Crystal & Symmetry & Case & Method & Remark & Result & observed \\
\hline
InP & - & uniaxially strained by -2.25% along [110], zero transverse strain & optB88-vdW & - & strain energy Es 4.578 meV per atom; uniaxial normal stress (compression negative) -2.490 GPa & - \\
α-Sn & Fd-3m & +1.5% uniaxial strain along [111] & GGA-PBEsol & - & mean atomic volume 34.9 Å^3/atom & unstrained Sn (Fd-3m): volume 34.19 Å³/atom (diffraction) \\
In₃Ga₅Sb₈ & Pm, #6 & +1% strain applied along the [001] axis & GGA-PBE & - & strain energy Es 0.696 meV per atom; uniaxial normal stress (compression negative) 0.699 GPa & - \\
Co2InBi & P21 & at 4 GPa & r2SCAN meta-GGA & doubtful & density of states within about 0.2 eV of the Fermi energy 0.609 states/eV per atom & - \\